Computed values

[PBEsol] Li2CO3 in C2/m: heat of formation = -1.86 eV per atom; vs experiment: Li2CO3 (C2/c): formation enthalpy = -1200 kJ/mol (thermochemical compilation)
[PBEsol+D3] Sb8Se5S7 in Pm (remark: doubtful: it includes the strain energy of another functional's geometry): heat of formation = -0.32 eV per atom
[SevenNet-0+D3(BJ) (machine-learned potential)] Bi3SbTe6 in Pm, sheet, 1 monolayer: heat of formation = -0.14 eV per atom
[SCAN] W2Mo2SeSTe6 in Cm (remark: doubtful: it includes the strain energy of another functional's geometry): heat of formation = -0.25 eV per atom
[r2SCAN+rVV10] MgSiAsP in I2_12_12_1: heat of formation = -0.46 eV per atom
[PET-OMat-S (machine-learned potential)] LiZn in Pm-3m: heat of formation = -0.17 eV per atom
[LDA] beta-Sn3N4: heat of formation = -0.01 eV per atom
[SevenNet-l3i5 (machine-learned potential)] W2Se3S in Cm (remark: doubtful: it includes the strain energy of another functional's geometry): heat of formation = -0.62 eV per atom
[PET-OMat-S+D3(BJ) (machine-learned potential)] Sb4S3Te3 in Cm: heat of formation = -0.20 eV per atom
[PBE] ZrTiPt2Si2 in Pmn21: heat of formation = -1.08 eV per atom
[PBEsol] CuCo2S4 in Fd-3m: heat of formation = -0.54 eV per atom
[PBE] In4AlP5 in I-4: heat of formation = -0.32 eV per atom